formula, space group, system, expt., functional, mean atomic volume [Å3/atom]
As₂CaI₂La₂, No. 166, -, -, DFT (PBE), 37
lutetium orthotantalate (LuTaO₄), No. 88, -, LuTaO4 (P2/c): volume = 11.92 Å³/atom (diffraction), DFT (PBE), 12
Sr3Pb2Mn5O15, R-3m, -, -, r²SCAN+U, 12
CaOsSn₄, No. 140, -, -, DFT (r2SCAN), 24
FeLiS₃Sc, No. 161, -, -, r²SCAN+rVV10, 17
scandium orthoarsenate (ScAsO₄), No. 88, no spin, -, DFT (r2SCAN), 10
Se₈Sn₂Th₃, No. 166, -, -, r²SCAN+rVV10, 35
F₆FeRu, No. 148, -, -, r²SCAN+U, 12
CaN₂Sn, No. 166, -, -, r²SCANh, 13
CsCuSe, No. 63, -, -, DFT (PBE), 43
Na2AgI4, P63/mmc, -, -, DFT (r2SCAN), 37
Ba₃FeO₇Os, No. 8, -, -, r²SCAN+U, 18
AgErP₂Se₆, No. 163, -, -, r²SCAN+rVV10, 25
LuNiGaGe, Cmcm, no spin, -, DFT (r2SCAN), 17
CdNi₄Np, No. 216, -, -, DFT (r2SCAN), 14
GdMg₂Tl₅, No. 123, -, -, DFT (r2SCAN), 27